First-principles data

Compound; Symmetry; System; Method; Remark; Result; measured
Mn4SnO8; C2/m; -; DFT (r2SCAN); not the ground state; largest spin moment on one atom 3.514 μB; -
NbW2MoB4; Amm2; Al_B center (site 1 of 3), 1 of 12 replaced; DFT (r2SCAN); -; "lattice constant a 6.314 Å; lattice constant b 3.218 Å; lattice constant c 8.650 Å; mean distance from the doped site to its 2 nearest neighbours 2.086 Å; change in volume per atom 3.783 %"; -
YAu4Sn; P4/mmm; neutral Sn vacancy, 24-atom cell; hybrid DFT (HSE06); -; density of states within about 0.4 eV of the Fermi level 0.336 states/eV per atom; -
Mg2CuAs2O8(001) surface; P-1; 18.6 Å thick layer; hybrid DFT (HSE06); -; electron affinity 4.74 eV; -
KLaSiSe4; P21; -; DFT (PBEsol); -; "calculated widest gap near the Fermi level 2.080 eV; calculated gap between filled and empty levels 2.080 eV"; -
ZnGa3Al12; P4/mmm; Cd_Al center (site 3 of 5), 1 of 24 replaced; hybrid DFT (HSE06); -; density of states within about 0.4 eV of the Fermi level 0.319 states/eV per atom; -
CdI2; P-3m1; sheet, 3-layer-thick film; HSE03; -; electron affinity 3.74 eV; -
Ba2MgMoO6; Fm-3m; Zn_Mg center, 1 of 4 replaced; BEEF-vdW; -; "calculated widest gap near the Fermi level 2.134 eV; calculated gap between filled and empty levels 2.134 eV"; undoped Ba2MgMoO6 (Fm-3m): band gap = 2.7 eV (powder, diffuse reflectance)